DFT results

Crystal & Symmetry & Case & Theory & Remark & Result & measured \\
\hline
monoclinic In$_2$Al$_5$PAs$_6$ & Cm, No. 8 & - & DFT (r2SCAN) & - & unit-cell edge length a 13.49 Å; b 4.074 Å; c-axis length 12.26 Å; volumetric mass density 4.187 g/cm³; nearest-neighbor distance averaged over all atoms 2.459 Å; β (conventional cell) 95.76 ° & - \\
tetragonal ScBa$_2$BiO$_6$ & P4/mmm, No. 123 & +1.5% (001) biaxial strain & DFT (PBEsol) & - & unit-cell edge length a 4.273 Å; c-axis length 8.319 Å; volumetric mass density 6.827 g/cm³; nearest-neighbor distance averaged over all atoms 2.253 Å; shortest O–neighbor distance in the first coordination shell 2.057 Å; longest O bond length in the first coordination shell 2.137 Å & - \\
Cr8PdGe2Sb4 & I-42m & - & DFT (PBE) & - & unit-cell edge length a 9.815 Å; c-axis length 4.895 Å & - \\
NaCdHBr2 & Pmmm & - & DFT (PBEsol) & - & harmonic mean of the directional hole effective masses 0.788 m_e & - \\
rhombohedral Nb$_2$CN & R$\bar{3}$m, No. 166 & +2.4% (0001) biaxial strain & SevenNet-l3i5 (machine-learned potential) & - & total energy per atom referenced to zero strain 13.96 meV atom⁻¹; average in-plane stress (tensile positive) 8.195 GPa & - \\
rhombohedral K$_2$TaNbO$_6$ & R3m, No. 160 & - & DFT (PBE) & - & conduction-band effective mass 0.63 m_e & - \\
alpha-germanium monotelluride & - & - & DFT-LDA & - & formation energy from the elements -0.10 eV per atom & formation enthalpy = -33.5 kJ/mol \\
tetragonal TaMoC$_2$ & P4/mmm, No. 123 & uniaxial strain ε = -1% along [110] & DFT (PBE) & - & density of electronic states g(E) within roughly 0.2 eV on either side of the Fermi level 0.472 states/eV per atom; total energy per atom referenced to zero strain 2.254 meV atom⁻¹; uniaxial stress σ (positive in tension) -6.766 GPa & - \\
2H-LiNbS$_2$ & - & uniaxial strain ε = -2.4% along [11$\bar{2}$0] & DFT (PBEsol) & - & average transverse strain 0.547 % & - \\
B2 RhAl & Pm-3m & - & DFT-LDA & - & density of electronic states g(E) within roughly 0.2 eV on either side of the Fermi level 0.252 states/eV per atom; mean Fermi speed 5.363 10⁵ m/s; G$_H$ 103.4 GPa; modulus of elasticity (Hill average) 269.0 GPa; C$_{11}$ 331.5 GPa; C$_{12}$ 172.5 GPa & - \\
rhombohedral InGaO$_3$ & R32, No. 155 & - & DFT-LDA & - & computed band gap 1.61 eV & InGaO3 (β-Ga2O3 type, C2/m): band gap = 3.3 eV (approximate) \\
tetragonal Rb$_3$CrBr$_6$ & I4/mmm, No. 139 & under an applied pressure of 2 GPa & AM05 & - & largest single-site spin moment (m$_{max}$) 2.827 μ_B & - \\
EuSrAl2O5 & P4/mmm & - & PBE+U & - & net magnetic moment μ 0.78 μB/atom & - \\
monoclinic AlGaP$_2$S$_8$ & C2, No. 5 & - & DFT (PBEsol) & - & conduction-band effective mass 0.75 m_e & - \\
orthorhombic Ag$_2$ZnSnS$_4$ (silver zinc tin sulfide) & Pmn2$_1$, No. 31 & - & DFT (PBEsol) & doubtful: the gap is so narrow that the bands may be inverted & conduction-band effective mass 0.08 m_e & - \\
hexagonal ordered ZnSe$_{0.5}$Te$_{0.5}$ & P$\bar{6}$m2, No. 187 & cell parameters taken from Mn$_2$SeTe & rSCAN & - & density of electronic states g(E) within roughly 0.2 eV on either side of the Fermi level 0.176 states/eV per atom; mean Fermi speed 4.504 10⁵ m/s & - \\
trigonal NiZnInBi & P3m1, No. 156 & +1.5% (0001) biaxial strain & PET-MAD-S 1.6 (machine-learned potential) & - & cell volume per atom 20.7 Å^3/atom & - \\
Sr2HfTaO6 & I4/m & - & DFT (r2SCAN) & - & volumetric mass density 7.837 g/cm³; nearest-neighbor distance averaged over all atoms 2.154 Å; unit-cell edge length a 5.713 Å; c-axis length 8.189 Å; mean distance between the tantalum site and the 6 closest atoms 2.019 Å & - \\
trigonal AgAlTe$_2$ (silver aluminium telluride) & P$\bar{3}$m1, No. 164 & +1.5% (0001) biaxial strain & DFT (PBEsol) & - & density of electronic states g(E) within roughly 0.2 eV on either side of the Fermi level 0.177 states/eV per atom; mean Fermi speed 4.333 10⁵ m/s; total energy per atom referenced to zero strain 2.207 meV atom⁻¹; average in-plane stress (tensile positive) 1.063 GPa & - \\
cuprite copper(I) oxide & - & +1.6% (001) biaxial strain & CHGNet 0.3.0 (machine-learned potential) & - & total energy per atom referenced to zero strain 0.521 meV atom⁻¹; average in-plane stress (tensile positive) 0.283 GPa & - \\
trigonal ordered AlSe$_{0.75}$S$_{0.25}$ & P3m1, No. 156 & - & PBE+D3(BJ) & - & computed band gap 1.24 eV & - \\
trigonal ordered MoS$_{0.5}$Se$_{1.5}$ & P$\bar{3}$m1, No. 164 & - & rVV10 & - & conduction-band effective mass 0.68 m_e & - \\
W (tungsten) & - & - & vdW-DF-cx & - & cell volume per atom 15.7 Å^3/atom & volume = 15.85 Å³/atom (diffraction) \\
monoclinic Ga$_6$AsSb$_5$ & Cm, No. 8 & - & DFT (PBEsol) & - & unit-cell edge length a 14.16 Å; b 4.275 Å; c-axis length 12.07 Å; volumetric mass density 5.533 g/cm³; nearest-neighbor distance averaged over all atoms 2.582 Å; β (conventional cell) 115.2 ° & - \\